Simulation summary

Task: estimate the PET-OMat-S (machine-learned potential) result for γ-Ca2SiO4 ((100) in-plane biaxial strain of -1%).
Answer: volume 14 Å³/atom
Measurements on unstrained Ca2SiO4 (Pnma) find a volume of 13.81 Å³/atom (diffraction).

Q: What does PBE+U give for monoclinic TaNb2VO10 (Pm)?
A: The calculated smallest direct gap is 2.033 eV.

Task: estimate the EAM (force field) result for CoPd3 (Pm-3m) (at 4 GPa).
Answer: volume 14 Å³/atom

Q: What does GGA-PBE give for cubic Mn8Fe4B (Fd-3m)?
A: The formation energy is 0.2 eV/atom.

Q: What does HSE06@PBE give for monoclinic WMoSSe3 (Cm) ([010], [100] shear strain component = +3.6%) (remark: doubtful: the k-points may have missed a band edge, or a crossing of bands)?
A: The calculated band gap is 1.2 eV.

Task: estimate the GGA-PBE result for rhombohedral AlBiFe2O6 (R3) (ε_[0001] = +1.5%, uniaxial).
Answer: mean electron effective mass 1.64 m_e

Q: What does r²SCAN+rVV10 give for tetragonal Ba4Al2TaNbO12 (I4/mmm)?
A: The formation energy is -3.3 eV/atom.

Q: What does GGA-PBEsol give for rhombohedral InAlN2 (R3m) (remark: doubtful)?
A: The mean electronic relative permittivity is 6.651.

Task: estimate the GGA-PBEsol result for wurtzite InN (P63mc) ((10-10) in-plane biaxial strain of +1%).
Answer: energy relative to the unstrained cell 1.947 meV/atom and mean in-plane stress, positive in tension 2.146 GPa

Task: estimate the GGA-PBE result for monoclinic RuMo7 (P2/m).
Answer: mean distance from the Ru site to its 8 nearest neighbours 2.722 Å

Task: estimate the HSE result for tetragonal Si2GeSn (P-4m2) ((001) in-plane biaxial strain of -1.5%).
Answer: calculated band gap 0.7 eV

Task: estimate the rev-vdW-DF2 result for orthorhombic MgSnO2 (Imma) (under an applied pressure of 8 GPa).
Answer: volume 15 Å³/atom

Task: estimate the DFT-LDA result for monoclinic ZrTiI8 (C2).
Answer: calculated band gap 1.0 eV

Q: What does PET-OMAD-S (machine-learned potential) give for tetragonal In2GaBAs4 (I-4)?
A: The volume is 22 Å³/atom.

Q: What does SevenNet-l3i5 (machine-learned potential) give for tetragonal Y2O3 (P-4m2)?
A: The bulk modulus is 116 GPa.
Measurements on Y2O3 (cubic, Ia-3) find a bulk modulus of 150 GPa.

Task: estimate the DFT-LDA result for tetragonal CuIn4 (I4/mmm) (remark: doubtful: it includes the strain energy of another functional's geometry).
Answer: formation energy 0.1 eV/atom